Computed values

Crystal; Space group; System; experiment; Method; Result
tetragonal CaMnAsBi; I4/mmm; under biaxial strain of +1.5% in the (001) plane; -; PBE; "lattice constant a 4.400 Å; lattice constant c 20.61 Å; density 6.308 g/cm³; mean distance to the nearest neighbour 2.898 Å; shortest distance from Ca to its first shell of neighbours 3.340 Å; longest distance from Ca to its first shell of neighbours 3.414 Å"
trigonal Cd2HgS2Se; P3m1; under biaxial strain of +1.6% in the (0001) plane; -; PBE; "lattice constant a 4.332 Å; lattice constant c 10.33 Å; density 5.625 g/cm³; mean distance to the nearest neighbour 2.608 Å; shortest distance from S to its first shell of neighbours 2.576 Å; longest distance from S to its first shell of neighbours 2.610 Å"
orthorhombic Tl6TaNbO8; Amm2; -; -; PBE; "lattice constant a 10.85 Å; lattice constant b 8.581 Å; lattice constant c 7.343 Å; density 7.909 g/cm³; mean distance to the nearest neighbour 2.214 Å"
orthorhombic Sc4InN5; Immm; -; -; PBE; "lattice constant a 3.222 Å; lattice constant b 4.546 Å; lattice constant c 16.04 Å; density 5.154 g/cm³; mean distance to the nearest neighbour 2.239 Å; shortest distance from Sc to its first shell of neighbours 2.213 Å"
rhombohedral ScInN2; R-3m; under biaxial strain of -1.2% in the (0001) plane; -; PBEsol; "lattice constant a 3.213 Å; lattice constant c 15.68 Å; density 6.676 g/cm³; mean distance to the nearest neighbour 2.250 Å; shortest distance from N to its first shell of neighbours 2.231 Å; longest distance from N to its first shell of neighbours 2.308 Å"
trigonal In2Al4N5Sb; P3m1; under biaxial strain of +1% in the (0001) plane; -; rev-vdW-DF2; "lattice constant a 3.238 Å; lattice constant c 19.59 Å; density 4.942 g/cm³; mean distance to the nearest neighbour 2.035 Å; shortest distance from Sb to its first shell of neighbours 2.767 Å; longest distance from Sb to its first shell of neighbours 2.767 Å"
C14 ScFe2; P63/mmc; spins ferromagnetic; ScFe2 (P63/mmc): a = 4.974, c = 8.135 Å (300 K, powder XRD); PBEsol; "lattice constant a 4.823 Å; lattice constant c 7.921 Å; density 6.520 g/cm³; mean distance to the nearest neighbour 2.543 Å"
SnGe4; R3m; -; -; PBE; "lattice constant a 4.213 Å; lattice constant c 51.43 Å; density 5.159 g/cm³; mean distance to the nearest neighbour 2.532 Å; shortest distance from Ge to its first shell of neighbours 2.491 Å; longest distance from Ge to its first shell of neighbours 2.689 Å"
orthorhombic TaAlB4; Pmmm; -; -; PBE; "lattice constant a 3.035 Å; lattice constant b 3.318 Å; lattice constant c 5.275 Å; density 7.854 g/cm³; mean distance to the nearest neighbour 1.961 Å"
orthorhombic Cd3CTe; Pmmm; pressurized to 4 GPa; -; PBE; "lattice constant a 3.706 Å; lattice constant c 6.906 Å; density 7.155 g/cm³; mean distance to the nearest neighbour 2.406 Å; change in volume -6.719 %"
trigonal BeCdNCl; P3m1; pressurized to 5 GPa; -; PBEsol; "lattice constant a 3.507 Å; lattice constant c 5.925 Å; density 4.495 g/cm³; mean distance to the nearest neighbour 1.851 Å; shortest distance from Cd to its first shell of neighbours 2.127 Å; longest distance from Cd to its first shell of neighbours 2.127 Å"
hexagonal La2O3; P-3m1; -4.5% biaxial strain in the (11-20) plane; "unstrained La2O3 (P-3m1): density 6.5 g/cm³; unstrained La2O3 (hexagonal La2O3 type, P-3m1): a = 3.93, c = 6.12 Å (X-ray diffraction)"; PBEsol; "lattice constant a 3.824 Å; lattice constant c 5.764 Å; density 7.096 g/cm³; mean distance to the nearest neighbour 2.370 Å; shortest distance from La to its first shell of neighbours 2.335 Å; longest distance from La to its first shell of neighbours 2.724 Å"
orthorhombic WMoO6; Cmm2; under uniaxial strain of +0.5% in the [010] direction; -; PBE; "lattice constant a 10.80 Å; lattice constant b 10.88 Å; lattice constant c 3.929 Å; density 5.404 g/cm³; mean distance to the nearest neighbour 1.785 Å; shortest distance from Mo to its first shell of neighbours 1.739 Å"
tetragonal Zr3TiO8; P4/mmm; -; -; r2SCAN; "lattice constant a 3.551 Å; lattice constant c 10.05 Å; density 5.891 g/cm³; mean distance to the nearest neighbour 2.167 Å"
orthorhombic platinum silicide; -; under uniaxial strain of +0.5% in the [100] direction; "PtSi (oP8, Pnma): a = 5.93 Å (on the paper's own axes); unstrained PtSi (MnP type, Pnma): density 12.394 g/cm³ (X-ray density)"; PBEsol; "lattice constant a 5.613 Å; lattice constant b 3.601 Å; lattice constant c 5.906 Å; density 12.42 g/cm³; mean distance to the nearest neighbour 2.425 Å; shortest distance from Si to its first shell of neighbours 2.425 Å"
tetragonal Pb2ZrSnO6; P4/mmm; -; -; r2SCAN; "lattice constant a 4.134 Å; lattice constant c 8.196 Å; density 8.537 g/cm³; mean distance to the nearest neighbour 2.216 Å; shortest distance from Pb to its first shell of neighbours 2.885 Å; longest distance from Pb to its first shell of neighbours 2.937 Å"